Calculated properties

CdCoF4 in Cmmm, AFM, alternating (010) planes by PBEsol+U -> calculated E_g 2.3 eV
SnTiO3 in Amm2, at 10 GPa by GGA-PBEsol -> calculated E_g 0.9 eV; vs measured: SnTiO3 (R-3) at ambient pressure: band gap 1.82 eV (powder, diffuse reflectance)
MgFeO2 in R-3m, +1% uniaxial strain along [1-100] by optB86b-vdW -> calculated E_g 0.0 eV
ferroelectric LiTaO3 in R3c, -1.6% uniaxial strain along [0001] by HSE06@PBE -> calculated E_g 5.8 eV; vs measured: unstrained LiTaO3 (R3c): band gap 4.7 eV
NaTiO2 in R-3m by PW91 -> calculated E_g 0.0 eV
β-Li3PO4 by r²SCAN -> calculated E_g 6.8 eV; vs measured: Li3PO4 (γ, Pnma): band gap 8.0 eV (single crystal)
CaAu5 in F-43m, (111) plane strained biaxially by -1% by GGA-PBEsol -> calculated E_g 0.0 eV; vs measured: unstrained CaAu5 (AuBe5 type, F-43m): band gap 0 eV (a metal, no gap)
W3MoTe8 in P-6m2 by LDA -> calculated E_g 0.7 eV
MgCuO2 in R-3m by HSE03 -> calculated E_g 0.0 eV
TaVO5 in P2/m, (001) plane strained biaxially by +2% by HSEsol -> calculated E_g 1.9 eV
SnZnSSe, 2D form by LAK -> calculated E_g 0.6 eV
Sn3S5Se, 2D form by HSE -> calculated E_g 1.9 eV
ZrGeO4 in P21/c by GGA-PBEsol -> calculated E_g 2.6 eV
MgO in P63/mmc by rSCAN -> calculated E_g 3.0 eV; vs measured: MgO (Fm-3m): band gap 8.0 eV (probably optical gap)
CuH4CoO4 in P-1, +1.6% axial strain in the [100] direction by r2SCAN+rVV10 -> calculated E_g 0.6 eV
MgHg4S5 in I-4, +3% [110] uniaxial strain, lateral dimensions fixed by HSE -> calculated E_g 1.1 eV
TiSTe in P3m1 by HSE -> calculated E_g 0.0 eV
YAl5N6 in P-3m1 by SCAN -> calculated E_g 0.6 eV
HfSc3N4 in Pm-3m by revPBE -> calculated E_g 0.0 eV
PbBiO2Cl in Cmcm by HSE -> calculated E_g 3.1 eV; vs measured: optical gap 2.45 eV (at an unstated temperature, by diffuse reflectance, on a powder)
AlGa5N6 in Cm by HSE06@PBE -> calculated E_g 3.3 eV
SnO2 in P6222 by GGA-PBE -> calculated E_g 1.8 eV; vs measured: SnO2 (rutile, P42/mnm): band gap 3.59 eV
VCo2Si in Fm-3m by WC -> calculated E_g 0.0 eV
Y2InGaO6 in P-6m2, under biaxial strain of +1% in the (10-10) plane, other dimensions fixed by GGA-PBEsol -> calculated E_g 2.2 eV
LiNbWO6 in R3 by HSE06@PBE -> calculated E_g 4.6 eV
moschelite (HgI) in I4/mmm, at 1 GPa by rev-vdW-DF2 -> calculated E_g 1.0 eV; vs measured: HgI (I4/mmm): band gap 2.37 eV (at 300 K, by optical absorption, on a single crystal)
SnPbS2 in Pmn21 by HSE -> calculated E_g 1.5 eV; vs measured: SnPbS2 (Pnma): optical gap 1.05 eV
Hf2ZrSiS8 in Pmm2, at 4.5 GPa by GGA-PBE -> calculated E_g 0.4 eV
ScZnAlO4 in R3m, (0001) plane strained biaxially by -1% by PW91 -> calculated E_g 3.3 eV
cubic SrTiO3 in Pm-3m, on the lattice of CaTiO3 by LDA -> calculated E_g 1.8 eV; vs measured: unstrained SrTiO3 (Pm-3m): band gap 3.2 eV (powder, photoelectrochemical photocurrent spectrum)
BaCa2Sn3O9 in P4/mmm, on the lattice of BaSr2Sn3O9 by vdW-DF-cx -> calculated E_g 0.8 eV
Bi2S3 in R-3m, +2% axial strain in the [11-20] direction by PBE+D3(BJ) -> calculated E_g 0.5 eV; vs measured: unstrained Bi2S3 (orthorhombic, Pnma): band gap 1.25 eV